| compound | symmetry | case | method | remark | mean atomic volume [Å^3/atom] | observed |
|---|---|---|---|---|---|---|
| Ni₅Cr | F4̄3m | - | hybrid DFT (HSE06) | not the ground state | 12.1 | - |
| ZnAgIn | P6̄m2 | - | WC | - | 18.9 | - |
| ordered Hg₀.₇₅Zn₀.₂₅Se | R3m | biaxially strained by +1% in the (112̄0) plane | Stillinger-Weber (force field) | - | 26.9 | - |
| NiPdSi | P4₂/mmc | - | DFT (r2SCAN) | - | 13.8 | - |
| ordered Sn₀.₂₅Si₀.₇₅ | Cmcm | biaxially strained by -2.25% in the (100) plane | DFT (r2SCAN) | - | 22.7 | - |
| Pd₂PtTi | P4/mmm | - | DFT (PBEsol) | - | 14.6 | - |
| PbMgSSe | C2/m | - | PET-OMAD-S+D3(BJ) (machine-learned potential) | - | 21.9 | - |
| Cd2Sn2AsSb3 | C2 | -1.5% uniaxial strain along [100] | DFT (r2SCAN) | - | 33.0 | - |
| NbRhPtCu | I-4m2 | - | DFT (PBEsol) | - | 14.2 | - |
| ordered Mg₀.₅Zn₀.₅O | I4₁/amd | under an applied pressure of 5 GPa | PBEsol+U | - | 8.8 | - |
| NbSc₂SiO₇ | Cm | - | PET-OMat-S (machine-learned potential) | - | 13.3 | - |
| Mn₂Ta | I4/mmm | - | DFT (PBEsol) | - | 12.9 | Mn2Ta (P63/mmc): volume = 13.26 Å³/atom (diffraction) |